InAlP$_2$ (space group P3m1, trigonal) | PET-OMAD-S (machine-learned potential) | heat of formation -0.36 eV atom⁻¹
AlBN$_2$ (space group P3m1, trigonal), Si at the B position (site 1 of 4), doped with 8.33% silicon | r²SCAN+D3(BJ)-ATM (remark: doubtful) | net μ$_{spin}$ per cell 0.360 μ_B | largest on-site spin moment 0.011 μ_B
HfTiSi$_4$ (space group Amm2, orthorhombic), (010) surface plane, film thickness 7.2 Å | r2SCAN | E$_{vac}$ − E$_F$ 4.59 eV
WMoSe$_2$Te$_2$ (space group P3m1, trigonal), Nb at the W position, substitution level 1/4 | r²SCAN+D3(BJ) | calculated largest E$_g$ near the Fermi energy 0.250 eV | calculated energy of the lowest unoccupied state relative to the highest occupied state 0.000 eV
TiTaCN (space group R3m), Bi substituting for Ti, 1 in 13 | r2SCAN | cell length a 3.105 angstrom | unit cell dimension c 15.33 angstrom | ⟨d$_{NN}$⟩ (dopant site, 6-fold coordination) 2.329 angstrom | change in cell volume per atom 2.600 %
Ba$_2$SnPbZr$_4$O$_{12}$ (space group Amm2, orthorhombic) | SCAN (remark: doubtful: it includes the strain energy of another functional's geometry) | heat of formation -3.20 eV atom⁻¹
In$_2$AlGaP$_3$As (space group Amm2, orthorhombic) | HSE06 | calculated largest E$_g$ near the Fermi energy 1.564 eV | calculated energy of the lowest unoccupied state relative to the highest occupied state 1.564 eV
Ag$_3$Sb (space group Pmmn, orthorhombic), (100) surface plane, film thickness 4.8 Å | PBEsol | DOS near E$_F$ (about ±0.2 eV) 0.206 states/eV per atom
BaCl2, (110) film, about 10 Å thick, with Pb for the outermost Ba | HSE06@PBE | calculated lowest direct band-gap energy E$_{dir}$ 5.039 eV
VTiCN (space group R3m, rhombohedral), Hf at the Ti position, substitution level 1/7 | PBEsol | DOS near E$_F$ (about ±0.4 eV) 0.421 states/eV per atom
LuNiBi (space group I$\bar{4}$m2, tetragonal), Si at the Bi position, (001)-oriented, in-plane biaxial strain of -1%, 1 of 8 sites doped | PBE (remark: doubtful: it includes the strain energy of another functional's geometry) | substitutional energy -0.35 eV
Cr$_2$PAs (space group Pmn2$_1$, orthorhombic), (100) surface plane, film thickness 4.7 Å | PBEsol (remark: doubtful) | surface energy per unit area 2.00 J/m2
fcc ScH$_2$ | PBEsol | average volume per atom 8.8 Å3/atom; vs lab value: volume 9.12 Å³/atom (diffraction)
GaAs, (110) surface plane, film thickness 10.2 Å | PBE | calculated lowest direct band-gap energy E$_{dir}$ 0.930 eV; vs lab value: bulk GaAs (F-43m): band gap 1.42 eV (300 K)
HfSnS4 (space group C2/m), sheet, 2 layers | PBE+D3(BJ) | calculated band gap 0.31 eV
MnS (space group I$\bar{4}$m2, tetragonal), neutral S self-interstitial, manganese-rich, 32 atoms/cell | SevenNet-0+D3(BJ) (machine-learned potential) (remark: doubtful) | E$_f$ 1.42 eV